Calculated properties

[DFT-PBE] CdMg2O4Zn (I4/mmm, no. 139): enthalpy of formation = -1.8 eV per atom
[PET-OMAD-S (machine-learned potential)] δ1-MoN (remark: doubtful: it includes the strain energy of another functional's geometry): enthalpy of formation = -0.5 eV per atom; vs expt.: MoN (phase not stated): formation enthalpy = -17 kcal/mol
[rVV10] ReS4Sn (P2/m, no. 10) (remark: doubtful: it includes the strain energy of another functional's geometry): enthalpy of formation = -0.4 eV per atom
[DFT (LDA)] LiO3Ta (R-3c, no. 167) (remark: doubtful: it includes the strain energy of another functional's geometry): enthalpy of formation = -3.1 eV per atom; vs expt.: LiO3Ta (rhombohedral, R3c): formation enthalpy = -2.935 eV/atom (powder, 298 K, oxide melt solution calorimetry with thermochemical cycle)
[SCAN] AsGaInSb (P3m1, no. 156) (remark: doubtful: it includes the strain energy of another functional's geometry): enthalpy of formation = -0.2 eV per atom
[PET-OMat-S (machine-learned potential)] In2MnPbTe4 (I-42m, no. 121): enthalpy of formation = -0.2 eV per atom
[MACE-MPA-0 (machine-learned potential)] fluorite-type SnO2 (Fm-3m): enthalpy of formation = -1.6 eV per atom; vs expt.: SnO2 (tetragonal, P42/mnm): formation enthalpy = -577.63 kJ/mol (298 K)
[DFT-PBE] rutile O2Pd (remark: doubtful): enthalpy of formation = -0.3 eV per atom
[PET-OMAD-S (machine-learned potential)] Ga5In2P7 (R3m, no. 160): enthalpy of formation = -0.3 eV per atom
[SevenNet-0 (machine-learned potential)] Cd3Ga2O6 (R3m, no. 160): enthalpy of formation = -1.3 eV per atom
[MS2] Al2HfMgO6 (P4/mmm, no. 123) (remark: doubtful: it includes the strain energy of another functional's geometry): enthalpy of formation = -2.7 eV per atom
[DFT-PBE] Lu2Mn12P7 (Pm, no. 6): enthalpy of formation = -0.7 eV per atom